{"formula": "strontium germanate", "sg": "Pm3̄m, cubic", "xc": "r2SCAN", "formation enthalpy [eV/atom]": -2.44}
{"formula": "SrCu₂Si₂", "sg": "I4/mmm, tetragonal", "xc": "r2SCAN", "formation enthalpy [eV/atom]": -0.38}
{"formula": "MgTiIrPt", "sg": "F-43m", "xc": "r2SCAN", "formation enthalpy [eV/atom]": -0.84}
{"formula": "Co₂TiGe", "sg": "Fm3̄m, cubic", "xc": "r2SCAN", "formation enthalpy [eV/atom]": -0.50, "experimental value": "formation enthalpy -237.2 kJ/mol, or -0.6146 eV/atom (powder, 298 K, high-temperature direct synthesis calorimetry)"}
{"formula": "CaAg₆Cl₈", "sg": "P3̄, trigonal", "xc": "r²SCAN+rVV10", "formation enthalpy [eV/atom]": -1.05}
{"formula": "CsHgGa₂I₈", "sg": "P3̄, trigonal", "xc": "r²SCAN+rVV10", "formation enthalpy [eV/atom]": -0.70}
{"formula": "barium monoferrite", "sg": "P6₃22, hexagonal", "xc": "r²SCAN+U", "formation enthalpy [eV/atom]": -2.14}
{"formula": "Cs2Ge2S5", "sg": "C2/c", "xc": "r²SCAN+rVV10", "formation enthalpy [eV/atom]": -0.95}
{"formula": "Al₂TeO₆", "sg": "Pnnm, orthorhombic", "xc": "r2SCAN", "formation enthalpy [eV/atom]": -2.29}
{"formula": "Zr₃SnO", "sg": "Cmcm, orthorhombic", "xc": "r2SCAN", "formation enthalpy [eV/atom]": -1.41}
{"formula": "SrCaSn", "sg": "P6₃/mmc, hexagonal", "xc": "r2SCAN", "formation enthalpy [eV/atom]": -0.74}
{"formula": "Mg6AgAu", "sg": "P-6m2", "xc": "r2SCAN", "formation enthalpy [eV/atom]": -0.24}
{"formula": "BaAg₆Ga₂", "sg": "P4/mmm, tetragonal", "xc": "r2SCAN", "formation enthalpy [eV/atom]": -0.16}
{"formula": "ordered Rb₀.₅K₀.₅TlPb", "sg": "P4mm, tetragonal", "xc": "r2SCAN", "formation enthalpy [eV/atom]": -0.24}
{"formula": "Y8Si3PS4", "sg": "R-3m", "xc": "r2SCAN", "formation enthalpy [eV/atom]": -1.74}
{"formula": "Rb3NaIrO4", "sg": "C2/c", "xc": "r2SCAN", "formation enthalpy [eV/atom]": -1.37}
{"formula": "ZrAuZnGa", "sg": "Pmmm", "xc": "r2SCAN", "formation enthalpy [eV/atom]": -0.47}
{"formula": "CaSbF₅", "sg": "Pbcm, orthorhombic", "xc": "r2SCAN", "formation enthalpy [eV/atom]": -3.23}
{"formula": "TbFe(CN)₆·4H₂O", "sg": "Cmcm, orthorhombic", "xc": "r²SCAN+rVV10", "formation enthalpy [eV/atom]": -0.56}
{"formula": "V₅CrMn₆", "sg": "Immm, orthorhombic", "xc": "r2SCAN", "formation enthalpy [eV/atom]": -0.20}
{"formula": "Mg₂AuInSe₄", "sg": "I4̄2m, tetragonal", "xc": "r²SCAN+rVV10", "formation enthalpy [eV/atom]": -0.88}
{"formula": "YAgSi", "sg": "Pnma, orthorhombic", "xc": "r2SCAN", "formation enthalpy [eV/atom]": -0.62}
{"formula": "Li2AgScBr6", "sg": "R3", "xc": "r²SCAN+rVV10", "formation enthalpy [eV/atom]": -1.54}
{"formula": "Cs₂TlTcCl₆", "sg": "Fm3̄m, cubic", "xc": "r²SCAN+rVV10", "formation enthalpy [eV/atom]": -1.61}
{"formula": "Mg₃RuO₆", "sg": "R3̄, rhombohedral", "xc": "r2SCAN", "formation enthalpy [eV/atom]": -2.12}
{"formula": "NaLi₂AgS₂", "sg": "Ibam, orthorhombic", "xc": "r2SCAN", "formation enthalpy [eV/atom]": -1.12}
{"formula": "Hg₂Mo₂O₇", "sg": "P1̄, triclinic", "xc": "r2SCAN", "formation enthalpy [eV/atom]": -1.64}
{"formula": "Ca₂Zn₃", "sg": "Immm, orthorhombic", "xc": "r2SCAN", "formation enthalpy [eV/atom]": -0.29}
{"formula": "Ir5Sn6Bi", "sg": "I4mm", "xc": "r2SCAN", "formation enthalpy [eV/atom]": -0.21}
{"formula": "KLiSn", "sg": "I4/mmm, tetragonal", "xc": "r2SCAN", "formation enthalpy [eV/atom]": -0.35}
{"formula": "Mg₂Cu₅Zn₅", "sg": "Pmmm, orthorhombic", "xc": "r2SCAN", "formation enthalpy [eV/atom]": -0.10}
{"formula": "Ca₃Cu₄Ga₄", "sg": "I4̄3m, cubic", "xc": "r2SCAN", "formation enthalpy [eV/atom]": -0.36}